Simulation summary

hafnium tin sulfide HfSn₂S₆ (space group C2/m), under 1.5 GPa
functional: PBE+D3(BJ)
average volume per atom: 21.5 A^3/atom

ordered InP₀.₇₅As₀.₂₅ (space group Amm2)
functional: GFN1-xTB (tight binding)
average volume per atom: 26.9 A^3/atom

tantalum tungsten molybdenum carbide TaW₂Mo₂C₅ (space group P3m1), under 4.5 GPa
functional: PBE
average volume per atom: 10.5 A^3/atom

γ-silicon nitride (space group Fd3̄m), +1.6% equibiaxial strain in (001)
functional: PET-OMat-S (machine-learned potential)
average volume per atom: 8.6 A^3/atom
experiment: unstrained Si3N4 (P63/m): volume 10.39 Å³/atom (200 K, diffraction)